Relaxed structures from a DFT study of Re on Dy's site in Dy2O3 (Ia-3)

They can include metastable forms and reference structures, such as a clean host or a free molecule. Learned potentials proposed many of the starting structures, and made any amorphous part.

A periodic cell (Dy31O48Re, charge -2), relaxed in HSE06:
80
Lattice="0 0 -10.5989 0 10.5989 0 10.5989 0 0" pbc="T T T"
Dy 2.632 8.312 -10.591
Dy 5.299 10.595 -10.594
O 6.821 3.915 -9.567
O 1.517 6.664 -9.557
O 3.809 1.373 -9.544
O 9.039 9.207 -9.461
O 9.606 1.422 -9.277
O 6.361 6.815 -9.253
O 1.066 3.8 -9.227
O 4.252 9.114 -9.211
O 1.335 9.597 -9.182
O 6.674 1.044 -9.093
O 3.938 4.255 -9.108
O 9.249 6.347 -9.135
Dy 0.009 8.016 -8.361
Dy 5.313 2.648 -8.3
Dy 8.323 0.008 -7.982
Dy 2.309 5.304 -7.951
Dy 7.627 5.315 -7.991
Dy 2.951 10.596 -7.983
Dy 0.005 2.618 -7.658
Dy 5.308 7.953 -7.622
O 1.381 1.057 -6.801
O 9.238 4.25 -6.826
O 3.93 6.344 -6.797
O 6.67 9.558 -6.803
O 4.263 1.493 -6.671
O 6.353 3.802 -6.678
O 1.042 6.812 -6.686
O 9.583 9.105 -6.682
O 9.121 1.388 -6.36
O 6.8 6.662 -6.365
O 3.782 9.229 -6.35
O 1.501 3.929 -6.345
Dy 0.004 0.007 -5.311
Dy 2.657 2.299 -5.296
Dy 7.962 2.978 -5.301
Dy 5.307 5.298 -5.302
Dy 10.595 5.324 -5.298
Dy 2.617 7.618 -5.285
Dy 7.958 8.298 -5.327
Dy 5.31 10.586 -5.277
O 3.81 3.921 -4.256
O 9.074 6.673 -4.26
O 1.473 9.24 -4.254
O 6.824 1.347 -4.248
O 1.051 1.507 -3.936
O 9.567 3.798 -3.94
O 4.244 6.792 -3.938
O 6.349 9.066 -3.929
O 9.201 9.58 -3.902
O 3.922 1.032 -3.788
O 6.671 4.235 -3.808
O 1.356 6.351 -3.785
Dy 5.323 2.608 -2.983
Dy 10.524 8.056 -2.908
Dy 8.307 5.274 -2.652
Dy 2.987 5.3 -2.647
Dy 2.248 10.596 -2.583
Dy 7.701 10.516 -2.546
Dy 0.017 2.62 -2.287
Dy 5.284 7.949 -2.303
O 9.212 1.146 -1.574
O 1.398 4.242 -1.487
O 6.681 6.34 -1.535
O 3.93 9.575 -1.495
O 6.354 1.466 -1.361
O 4.259 3.774 -1.371
O 9.587 6.7 -1.407
O 1.156 9.022 -1.394
O 1.429 1.325 -1.002
O 9.114 3.921 -1.025
O 3.808 6.66 -1.043
O 6.709 9.193 -1.021
Re 10.429 10.418 -0.189
Dy 8.062 7.691 -0.083
Dy 8.024 2.242 -0.002
Dy 2.627 2.943 -0.004
Dy 0.017 5.29 -0.006
Dy 5.332 5.301 -0.015

A periodic cell (Dy31O48Re, charge +4), relaxed in DD-RSH-CAM:
80
Lattice="0 0 -10.5989 0 10.5989 0 10.5989 0 0" pbc="T T T"
Dy 7.91 2.315 -10.579
Dy 2.683 3.015 -10.529
O 9.343 9.412 -9.911
O 3.833 1.379 -9.566
O 6.824 3.914 -9.571
O 1.485 6.749 -9.556
O 9.908 1.254 -9.415
O 6.348 6.816 -9.251
O 1.185 9.909 -9.347
O 1.034 3.834 -9.222
O 4.143 9.104 -9.235
O 6.748 1.046 -9.115
O 3.92 4.248 -9.102
O 9.23 6.455 -9.107
Dy 5.324 2.667 -8.277
Dy 0.022 7.911 -8.286
Dy 3.013 0.072 -7.918
Dy 2.323 5.326 -7.934
Dy 7.616 5.326 -7.944
Dy 8.283 10.577 -7.914
Dy 0.071 2.683 -7.586
Dy 5.271 7.941 -7.62
O 1.378 1.035 -6.767
O 9.247 4.249 -6.819
O 3.912 6.361 -6.781
O 9.552 9.112 -6.752
O 6.683 9.568 -6.828
O 4.246 1.499 -6.68
O 6.36 3.82 -6.689
O 1.029 6.825 -6.686
O 9.103 1.367 -6.457
O 1.498 3.921 -6.354
O 6.778 6.686 -6.364
O 3.781 9.248 -6.352
Dy -0.001 0 -5.302
Dy 5.298 0 -5.302
Dy 2.666 2.324 -5.275
Dy 7.94 2.982 -5.329
Dy -0.001 5.299 -5.302
Dy 5.298 5.299 -5.302
Dy 2.656 7.616 -5.275
Dy 7.93 8.274 -5.328
O 6.816 1.351 -4.252
O 9.099 6.677 -4.25
O 3.819 3.912 -4.24
O 1.493 9.231 -4.146
O 1.044 1.486 -3.852
O 9.567 3.773 -3.917
O 4.236 6.779 -3.915
O 6.349 9.1 -3.924
O 3.913 1.03 -3.776
O 6.685 4.237 -3.822
O 1.35 6.349 -3.784
O 9.219 9.563 -3.837
Dy 5.325 2.657 -2.985
Dy 10.525 7.915 -3.017
Dy 2.314 0.022 -2.69
Dy 2.981 5.272 -2.661
Dy 8.273 5.273 -2.67
Dy 7.583 10.525 -2.686
Dy 10.576 2.688 -2.318
Dy 5.273 7.931 -2.327
O 1.366 4.143 -1.497
O 6.676 6.35 -1.501
O 3.848 9.553 -1.489
O 6.454 1.494 -1.37
O 4.248 3.782 -1.353
O 9.562 6.764 -1.381
O 9.412 0.688 -1.257
O 0.689 9.344 -1.188
O 9.111 3.849 -1.049
O 3.772 6.684 -1.034
O 6.763 9.22 -1.038
O 1.253 1.186 -0.692
Dy 7.914 7.584 -0.076
Dy 5.298 0 -0.002
Re 10.598 0 -0.002
Dy 5.298 5.299 -0.002
Dy 10.598 5.299 -0.002
Dy 2.686 8.283 -0.025

A periodic cell (Dy31O48Re, charge +3, net moment 1 μB), relaxed in DD-RSH-CAM:
80
Lattice="0 0 -10.5989 0 10.5989 0 10.5989 0 0" pbc="T T T"
Dy 7.934 2.293 -10.575
Dy 2.665 3.001 -10.536
O 9.317 9.39 -9.841
O 3.833 1.378 -9.566
O 6.826 3.914 -9.566
O 1.491 6.736 -9.56
O 9.839 1.28 -9.393
O 1.207 9.84 -9.321
O 1.034 3.834 -9.223
O 6.353 6.82 -9.249
O 4.154 9.105 -9.236
O 6.734 1.04 -9.109
O 3.919 4.247 -9.103
O 9.232 6.443 -9.108
Dy 5.322 2.664 -8.282
Dy 0.025 7.935 -8.308
Dy 3.001 0.065 -7.934
Dy 2.318 5.323 -7.937
Dy 7.615 5.324 -7.946
Dy 8.304 10.572 -7.938
Dy 0.064 2.667 -7.599
Dy 5.272 7.943 -7.619
O 1.377 1.035 -6.767
O 9.245 4.245 -6.822
O 3.914 6.358 -6.783
O 6.683 9.562 -6.83
O 4.246 1.498 -6.681
O 6.357 3.818 -6.686
O 1.034 6.827 -6.687
O 9.556 9.105 -6.738
O 9.104 1.365 -6.446
O 1.497 3.92 -6.354
O 6.78 6.683 -6.361
O 3.778 9.246 -6.356
Dy -0.001 -0.001 -5.302
Dy 5.298 0 -5.302
Dy 2.663 2.319 -5.279
Dy 7.942 2.982 -5.328
Dy -0.001 5.299 -5.302
Dy 5.298 5.299 -5.302
Dy 2.653 7.616 -5.277
Dy 7.933 8.279 -5.325
O 9.099 6.678 -4.25
O 6.819 1.352 -4.247
O 3.817 3.915 -4.243
O 1.493 9.233 -4.157
O 1.04 1.492 -3.866
O 9.562 3.771 -3.917
O 4.239 6.781 -3.918
O 6.35 9.1 -3.923
O 3.913 1.035 -3.774
O 6.683 4.239 -3.82
O 1.351 6.354 -3.781
O 9.219 9.563 -3.837
Dy 5.323 2.655 -2.985
Dy 10.532 7.932 -3.004
Dy 2.292 0.026 -2.666
Dy 2.981 5.273 -2.658
Dy 8.278 5.276 -2.667
Dy 7.596 10.533 -2.669
Dy 10.572 2.664 -2.296
Dy 5.276 7.934 -2.322
O 1.365 4.155 -1.496
O 6.677 6.351 -1.501
O 3.862 9.557 -1.496
O 6.443 1.494 -1.368
O 4.244 3.779 -1.355
O 9.562 6.763 -1.381
O 9.389 0.758 -1.282
O 0.758 9.318 -1.211
O 9.105 3.862 -1.044
O 3.77 6.684 -1.039
O 6.763 9.22 -1.038
O 1.279 1.208 -0.762
Dy 7.931 7.597 -0.068
Dy 5.298 0 -0.003
Re 10.598 0 -0.002
Dy 5.298 5.299 -0.002
Dy 10.597 5.299 -0.002
Dy 2.663 8.305 -0.029

A periodic cell (Dy31O48Re, charge +2, net moment 2 μB), relaxed in DD-RSH-CAM with forces of up to 0.13 eV/Å left:
80
Lattice="0 0 -10.5989 0 10.5989 0 10.5989 0 0" pbc="T T T"
Dy 7.953 2.282 -10.561
Dy 2.652 2.987 -10.549
O 9.283 9.381 -9.807
O 3.829 1.378 -9.561
O 6.821 3.921 -9.557
O 1.492 6.728 -9.562
O 9.739 1.344 -9.336
O 1.243 9.809 -9.316
O 1.041 3.837 -9.225
O 6.355 6.819 -9.248
O 4.166 9.108 -9.237
O 6.709 1.042 -9.101
O 3.917 4.248 -9.106
O 9.236 6.439 -9.106
Dy 5.315 2.663 -8.283
Dy 0.027 7.967 -8.33
Dy 8.32 10.59 -7.961
Dy 2.987 0.051 -7.947
Dy 2.312 5.322 -7.941
Dy 7.619 5.322 -7.949
Dy 0.04 2.647 -7.62
Dy 5.279 7.952 -7.623
O 1.375 1.039 -6.768
O 9.242 4.245 -6.818
O 3.918 6.358 -6.789
O 6.681 9.561 -6.825
O 4.241 1.496 -6.68
O 6.357 3.815 -6.681
O 1.032 6.829 -6.692
O 9.558 9.11 -6.737
O 9.104 1.367 -6.415
O 1.496 3.923 -6.355
O 6.782 6.681 -6.36
O 3.781 9.245 -6.359
Dy 5.298 -0.001 -5.302
Dy 10.597 0 -5.302
Dy 2.655 2.315 -5.277
Dy 7.949 2.981 -5.317
Dy 5.298 5.299 -5.302
Dy 10.598 5.299 -5.302
Dy 2.648 7.617 -5.286
Dy 7.942 8.283 -5.327
O 6.816 1.353 -4.246
O 3.814 3.917 -4.243
O 9.1 6.676 -4.249
O 1.492 9.232 -4.189
O 1.038 1.488 -3.867
O 9.564 3.77 -3.912
O 4.239 6.783 -3.923
O 6.356 9.102 -3.923
O 3.916 1.038 -3.778
O 6.678 4.241 -3.815
O 1.354 6.353 -3.786
O 9.221 9.559 -3.836
Dy 5.318 2.646 -2.981
Dy 10.557 7.951 -2.983
Dy 2.977 5.277 -2.655
Dy 8.284 5.276 -2.662
Dy 7.61 10.547 -2.657
Dy 2.277 0.007 -2.644
Dy 10.568 2.632 -2.274
Dy 5.281 7.935 -2.321
O 1.36 4.158 -1.498
O 6.679 6.35 -1.498
O 3.888 9.557 -1.503
O 6.43 1.49 -1.367
O 4.241 3.779 -1.356
O 9.555 6.761 -1.379
O 9.354 0.788 -1.288
O 0.857 9.255 -1.267
O 9.105 3.87 -1.041
O 3.776 6.677 -1.047
O 6.768 9.22 -1.043
O 1.313 1.217 -0.797
Dy 7.944 7.611 -0.054
Dy 5.298 0 -0.002
Re 10.597 0 -0.002
Dy 5.298 5.299 -0.003
Dy 10.598 5.299 -0.003
Dy 2.643 8.316 -0.043

A periodic cell (Dy31O48Re, charge +1, net moment 3 μB), relaxed in DD-RSH-CAM:
80
Lattice="0 0 -10.5989 0 10.5989 0 10.5989 0 0" pbc="T T T"
Dy 7.972 2.267 -10.579
Dy 2.637 2.975 -10.564
O 9.242 9.323 -9.722
O 3.829 1.376 -9.56
O 6.82 3.918 -9.558
O 1.497 6.709 -9.563
O 9.718 1.355 -9.326
O 1.039 3.83 -9.225
O 6.356 6.817 -9.244
O 4.193 9.106 -9.235
O 1.274 9.719 -9.246
O 6.709 1.038 -9.103
O 3.921 4.248 -9.104
O 9.231 6.404 -9.109
Dy 5.314 2.656 -8.291
Dy 0.023 7.973 -8.334
Dy 2.975 0.037 -7.964
Dy 7.615 5.315 -7.954
Dy 8.331 10.575 -7.976
Dy 2.309 5.315 -7.945
Dy 0.037 2.637 -7.625
Dy 5.282 7.951 -7.619
O 1.376 1.04 -6.771
O 9.24 4.241 -6.82
O 3.92 6.354 -6.79
O 6.679 9.556 -6.823
O 4.247 1.497 -6.679
O 6.353 3.811 -6.68
O 1.041 6.821 -6.683
O 9.56 9.1 -6.713
O 9.105 1.366 -6.407
O 1.496 3.922 -6.353
O 6.786 6.677 -6.356
O 3.78 9.241 -6.36
Dy 5.298 0 -5.302
Dy 10.598 0 -5.302
Dy 2.655 2.31 -5.286
Dy 7.95 2.982 -5.318
Dy 5.298 5.299 -5.302
Dy 10.597 5.299 -5.302
Dy 2.646 7.616 -5.286
Dy 7.941 8.288 -5.318
O 9.101 6.676 -4.25
O 6.816 1.357 -4.244
O 3.81 3.921 -4.247
O 1.491 9.232 -4.197
O 1.037 1.498 -3.891
O 9.555 3.778 -3.921
O 4.243 6.787 -3.924
O 6.35 9.101 -3.925
O 3.917 1.042 -3.78
O 6.676 4.244 -3.814
O 1.356 6.357 -3.784
O 9.221 9.558 -3.832
Dy 5.314 2.647 -2.985
Dy 10.56 7.961 -2.979
Dy 8.287 5.282 -2.659
Dy 2.266 0.023 -2.628
Dy 2.981 5.283 -2.65
Dy 7.622 10.562 -2.64
Dy 10.573 2.625 -2.27
Dy 5.282 7.942 -2.313
O 1.365 4.194 -1.495
O 6.676 6.351 -1.5
O 3.887 9.56 -1.501
O 9.322 0.879 -1.358
O 6.403 1.492 -1.369
O 4.24 3.781 -1.36
O 9.557 6.769 -1.379
O 0.879 9.243 -1.278
O 9.1 3.889 -1.04
O 3.776 6.68 -1.045
O 6.768 9.222 -1.044
O 1.354 1.276 -0.882
Dy 5.298 -0.001 -0.002
Re 10.598 0 -0.002
Dy 5.298 5.299 -0.003
Dy 10.598 5.299 -0.003
Dy 7.96 7.623 -0.04
Dy 2.624 8.331 -0.025

A periodic cell (Dy31O48Re, net moment 2 μB), relaxed in DD-RSH-CAM:
80
Lattice="0 0 -10.5989 0 10.5989 0 10.5989 0 0" pbc="T T T"
Dy 7.977 2.273 -10.582
Dy 2.615 2.954 -10.58
O 3.819 1.372 -9.563
O 6.809 3.924 -9.553
O 1.499 6.687 -9.562
O 9.203 9.296 -9.628
O 9.623 1.394 -9.298
O 1.037 3.82 -9.23
O 6.358 6.818 -9.242
O 4.214 9.107 -9.233
O 1.302 9.625 -9.207
O 6.685 1.038 -9.101
O 3.919 4.245 -9.107
O 9.23 6.382 -9.11
Dy 5.304 2.65 -8.294
Dy 0.018 7.978 -8.328
Dy 2.954 0.021 -7.985
Dy 2.306 5.305 -7.951
Dy 7.615 5.312 -7.957
Dy 8.324 10.579 -7.981
Dy 0.02 2.616 -7.647
Dy 5.287 7.955 -7.619
O 1.371 1.038 -6.781
O 9.237 4.238 -6.821
O 3.923 6.35 -6.795
O 6.673 9.551 -6.812
O 4.244 1.494 -6.681
O 6.349 3.806 -6.677
O 1.047 6.81 -6.677
O 9.56 9.099 -6.689
O 9.106 1.368 -6.386
O 1.493 3.92 -6.356
O 6.79 6.674 -6.352
O 3.779 9.238 -6.363
Dy 5.298 -0.001 -5.302
Dy 10.597 0 -5.301
Dy 2.649 2.307 -5.296
Dy 7.954 2.982 -5.314
Dy 5.298 5.299 -5.302
Dy 10.597 5.299 -5.302
Dy 2.643 7.615 -5.289
Dy 7.948 8.291 -5.309
O 3.805 3.924 -4.251
O 6.817 1.359 -4.242
O 9.103 6.678 -4.247
O 1.49 9.231 -4.219
O 1.038 1.5 -3.914
O 9.55 3.789 -3.927
O 4.248 6.791 -3.927
O 6.353 9.104 -3.923
O 3.923 1.048 -3.791
O 6.673 4.249 -3.81
O 1.359 6.359 -3.783
O 9.226 9.559 -3.822
Dy 5.311 2.644 -2.985
Dy 10.577 7.982 -2.957
Dy 8.29 5.292 -2.652
Dy 2.272 0.019 -2.623
Dy 2.981 5.287 -2.646
Dy 7.644 10.578 -2.619
Dy 10.578 2.62 -2.276
Dy 5.291 7.949 -2.309
O 1.367 4.215 -1.494
O 6.677 6.354 -1.497
O 3.911 9.561 -1.503
O 9.295 0.973 -1.397
O 6.381 1.491 -1.37
O 4.237 3.78 -1.363
O 9.558 6.779 -1.374
O 0.973 9.203 -1.306
O 3.788 6.674 -1.05
O 1.393 1.302 -0.976
O 9.098 3.912 -1.04
O 6.778 9.227 -1.042
Re -0.001 0 -0.002
Dy 5.299 -0.001 -0.002
Dy -0.001 5.3 -0.003
Dy 5.298 5.299 -0.003
Dy 7.981 7.644 -0.023
Dy 2.619 8.325 -0.023

A periodic cell (Dy31O48Re, charge -1, net moment 1 μB), relaxed in DD-RSH-CAM with forces of up to 0.11 eV/Å left:
80
Lattice="0 0 -10.5989 0 10.5989 0 10.5989 0 0" pbc="T T T"
Dy 8.004 2.261 -10.59
O 3.821 1.371 -9.556
O 6.811 3.916 -9.563
O 1.501 6.676 -9.567
O 9.092 9.232 -9.521
O 9.598 1.414 -9.274
O 1.052 3.811 -9.233
O 6.362 6.808 -9.249
O 4.233 9.106 -9.231
O 1.329 9.602 -9.177
O 6.677 1.042 -9.105
O 3.929 4.248 -9.111
O 9.237 6.352 -9.125
Dy 0.007 8.001 -8.351
Dy 5.307 2.649 -8.298
Dy 2.954 0.008 -7.988
Dy 2.308 5.304 -7.959
Dy 7.623 5.303 -7.975
Dy 8.317 10.59 -7.982
Dy 0.015 2.611 -7.657
Dy 5.299 7.951 -7.625
O 1.378 1.044 -6.79
O 9.238 4.236 -6.822
O 3.93 6.345 -6.802
O 6.673 9.548 -6.805
O 4.255 1.491 -6.68
O 6.355 3.8 -6.678
O 1.043 6.804 -6.688
O 9.57 9.1 -6.678
O 9.12 1.373 -6.365
O 1.499 3.92 -6.359
O 6.797 6.665 -6.364
O 3.787 9.229 -6.364
Dy 2.656 2.304 -5.301
Dy 7.963 2.977 -5.307
Dy 0 5.301 -5.309
Dy 5.303 5.294 -5.307
Dy 2.634 7.612 -5.301
Dy 7.956 8.286 -5.316
Dy 0.005 10.595 -5.305
Dy 5.304 10.59 -5.298
O 3.81 3.922 -4.254
O 9.096 6.667 -4.255
O 6.821 1.35 -4.245
O 1.49 9.226 -4.244
O 1.049 1.497 -3.933
O 9.56 3.79 -3.931
O 4.246 6.788 -3.938
O 6.354 9.084 -3.932
O 3.93 1.041 -3.8
O 6.674 4.238 -3.812
O 1.362 6.351 -3.796
O 9.225 9.551 -3.843
Dy 5.314 2.627 -2.986
Dy 10.578 7.992 -2.947
Dy 8.298 5.28 -2.653
Dy 2.279 0.008 -2.615
Dy 2.985 5.291 -2.648
Dy 7.665 10.559 -2.601
Dy 0.001 2.603 -2.275
Dy 5.293 7.943 -2.314
O 9.257 1.032 -1.477
O 1.38 4.233 -1.494
O 6.676 6.343 -1.515
O 3.926 9.557 -1.501
O 6.374 1.478 -1.37
O 4.248 3.78 -1.373
O 9.565 6.751 -1.39
O 1.044 9.135 -1.361
O 3.797 6.671 -1.051
O 1.459 1.334 -1.037
O 9.11 3.912 -1.041
O 6.758 9.211 -1.046
Dy 2.622 2.944 0.001
Dy 0.006 5.295 -0.008
Dy 5.309 5.296 -0.01
Dy 8.008 7.656 -0.036
Dy 2.61 8.324 -0.019
Re 10.557 10.545 -0.047
Dy 5.301 10.594 -0.004

A periodic cell (Dy31O48Re, charge -2), relaxed in DD-RSH-CAM:
80
Lattice="0 0 -10.5989 0 10.5989 0 10.5989 0 0" pbc="T T T"
Dy 2.628 8.313 -10.594
Dy 5.299 10.595 -10.595
O 6.815 3.916 -9.563
O 1.513 6.663 -9.556
O 3.811 1.374 -9.544
O 9.047 9.202 -9.458
O 9.586 1.431 -9.272
O 6.361 6.811 -9.25
O 1.066 3.802 -9.226
O 4.25 9.115 -9.213
O 1.339 9.578 -9.173
O 6.673 1.045 -9.097
O 3.936 4.251 -9.111
O 9.247 6.346 -9.135
Dy 0.008 8.011 -8.353
Dy 5.312 2.647 -8.299
Dy 8.324 0.006 -7.985
Dy 2.31 5.303 -7.953
Dy 7.627 5.314 -7.988
Dy 2.949 10.595 -7.986
Dy 0.004 2.615 -7.66
Dy 5.307 7.954 -7.623
O 1.382 1.057 -6.799
O 9.237 4.247 -6.823
O 3.93 6.346 -6.796
O 6.672 9.554 -6.801
O 4.26 1.49 -6.674
O 6.354 3.804 -6.679
O 1.046 6.806 -6.684
O 9.581 9.107 -6.68
O 9.123 1.387 -6.361
O 6.797 6.664 -6.366
O 3.785 9.228 -6.353
O 1.498 3.927 -6.349
Dy 0.004 0.006 -5.311
Dy 2.656 2.3 -5.298
Dy 7.962 2.977 -5.302
Dy 5.306 5.298 -5.302
Dy 10.595 5.322 -5.297
Dy 2.619 7.618 -5.285
Dy 7.959 8.297 -5.325
Dy 5.311 10.587 -5.28
O 3.812 3.921 -4.254
O 9.078 6.674 -4.257
O 1.473 9.238 -4.255
O 6.82 1.35 -4.249
O 1.053 1.504 -3.937
O 9.563 3.8 -3.938
O 4.243 6.789 -3.937
O 6.352 9.07 -3.928
O 9.203 9.576 -3.899
O 3.924 1.037 -3.794
O 6.672 4.234 -3.811
O 1.359 6.351 -3.789
Dy 5.323 2.611 -2.983
Dy 10.532 8.052 -2.907
Dy 8.307 5.277 -2.651
Dy 2.986 5.299 -2.647
Dy 2.256 10.596 -2.589
Dy 7.701 10.524 -2.549
Dy 0.015 2.617 -2.285
Dy 5.286 7.95 -2.304
O 9.208 1.147 -1.566
O 1.397 4.24 -1.486
O 6.682 6.343 -1.53
O 3.932 9.572 -1.494
O 6.354 1.466 -1.362
O 4.256 3.777 -1.372
O 9.584 6.703 -1.404
O 1.157 9.032 -1.399
O 1.438 1.328 -1.022
O 9.115 3.923 -1.028
O 3.81 6.662 -1.046
O 6.712 9.195 -1.025
Re 10.438 10.427 -0.178
Dy 8.059 7.692 -0.076
Dy 8.019 2.249 -0.003
Dy 2.623 2.94 -0.005
Dy 0.015 5.29 -0.006
Dy 5.329 5.302 -0.014
